Simulation summary

Formula, Symmetry, Method, Remark, Result, measured
orthorhombic TiCoCu2, "Pmmm, no. 47", PW91, "doubtful: the average over energy may be far from the value at the Fermi level itself, and can even change the other way", density of states within about 0.2 eV of the Fermi energy 0.625 states/eV per atom, -
rocksalt hafnium monocarbide, "Fm-3m, no. 225", optB88-vdW, -, density of states within about 0.2 eV of the Fermi energy 0.140 states/eV per atom; G_Hill 186.0 GPa; isotropic Young's modulus in the Voigt–Reuss–Hill (VRH) scheme 444.8 GPa; elastic modulus C11 521.1 GPa; elastic modulus C12 104.7 GPa; elastic modulus C44 172.6 GPa, "shear modulus = 193 GPa (B1 NaCl), Young's modulus = 421 GPa (298 K), C11 = 500 GPa (B1 NaCl, 298 K), C12 = 114 GPa (B1 NaCl, 298 K), C44 = 180 GPa"